DFT results

With HSE, we obtain for Ba2AgBr5 in C2/c, #15 (with the lattice vectors of AgPb2Br5) a computed min. direct gap of 3.618 eV.
Calculations on TiAgKF6 in P312, #149 with HSE yield a computed min. direct gap of 4.910 eV.
Calculations on ZnCdI3Br in P1, #1 with HSE06+D3(BJ) yield a computed min. direct gap of 3.751 eV.
In experiments on Zn2MgO3 (alloy, P63mc), the band gap is 3.99 eV (film, optical transmission). Calculations on Zn2MgO3 in I-4m2, #119 (under biaxial strain of -1.5% in the (110) plane) with HSE yield a computed min. direct gap of 3.161 eV.
Calculations on RbCs3Se2 in P-4m2, #115 (with the lattice vectors of Cs3RbTe2) with optPBE-vdW yield a computed min. direct gap of 1.333 eV.
Experiment gives unstrained NiAs2 (β, rammelsbergite, marcasite type, Pnnm) a band gap of 0.05 eV (ceramic, approximate thermal gap from 400-500 K data, sintered sample, resistivity versus temperature). With HSE, we obtain for nickel diarsenide in C2/c, #15 (with the lattice vectors of PdAs2) a computed min. direct gap of 1.008 eV.
Calculations on Zn4Hg2S5Se in R3m, #160 (under biaxial strain of +2% in the (0001) plane) with optB88-vdW yield a computed min. direct gap of 0.468 eV.
With GGA-PBEsol, we obtain for Li2MgSiTe4 in I-42m, #121 (uniaxially strained by +1% along [100]) a computed min. direct gap of 1.512 eV.
Calculations on magnesium orthotitanate in C2/m, #12 (with the lattice vectors of Mg2ZrO4) with HSE yield a computed min. direct gap of 4.094 eV.
With r2SCAN+rVV10, we obtain for PtZrSSe3 in P3m1, #156 (under biaxial strain of +0.75% in the (0001) plane) a computed min. direct gap of 0.851 eV.
Calculations on Li3H3P2 in Pm, #6 with HSE yield a computed min. direct gap of 2.719 eV.
With r2SCAN+D3(BJ), we obtain for ZnCd2MgSe4 in Pm, #6 (under an applied pressure of 2 GPa) a computed min. direct gap of 1.708 eV.